{"formula": "Ni8GeSi7", "sg": "Pm", "xc": "DFT-PBEsol", "calculated band gap [eV]": 0.00}
{"formula": "layered lithium niobite", "xc": "HSE06@PBE", "calculated band gap [eV]": 2.38}
{"formula": "Br2CrGaS2", "sg": "Pmm2", "case": "atomically thin sheet, 2-layer slab", "xc": "rev-vdW-DF2", "calculated band gap [eV]": 0.39}
{"formula": "Cd2PS6Sb", "sg": "Cm", "xc": "PBE+D3(BJ)", "calculated band gap [eV]": 1.30}
{"formula": "alpha-tin selenide", "sg": "Pnma", "case": "atomically thin sheet, 2-layer slab", "xc": "HSE06@PBE", "calculated band gap [eV]": 1.27, "experimental value": "SnSe (alpha phase monolayer, staggered black-phosphorus type, Pnma): band gap = 2.12 eV (monolayer, film, 4.2 K, scanning tunneling spectroscopy)"}
{"formula": "ferroelectric lithium niobate", "xc": "GW (G₀W₀@PBE)", "calculated band gap [eV]": 5.01, "experimental value": "optical gap = 3.8 eV (optical absorption)"}
{"formula": "AuPbY", "case": "thin (110)-oriented layer, roughly 10 Å in thickness, outermost Au sites occupied by Hg", "xc": "DFT-PBEsol", "calculated band gap [eV]": 0.00}
{"formula": "L21 Co2FeSi", "xc": "DFT (LDA)", "calculated band gap [eV]": 0.00}
{"formula": "(110) InN3ScY surface", "sg": "I4mm", "case": "t_film = 4.7 Å", "xc": "DFT-PBEsol", "calculated band gap [eV]": 0.63}
{"formula": "GeO4Si", "sg": "Cmmm", "xc": "hybrid DFT (HSE06)", "calculated band gap [eV]": 4.95}
{"formula": "SnGeSi4O12", "sg": "C2", "xc": "HSE06@PBE", "calculated band gap [eV]": 5.51}
{"formula": "Hf2SSe3", "sg": "C2/m", "case": "atomically thin sheet, 1 monolayer", "xc": "PBE+D3(BJ)", "calculated band gap [eV]": 0.55, "experimental value": "bulk Hf2SSe3 (alloy, P-3m1): band gap = 1.35 eV (300 K, optical absorption edge)"}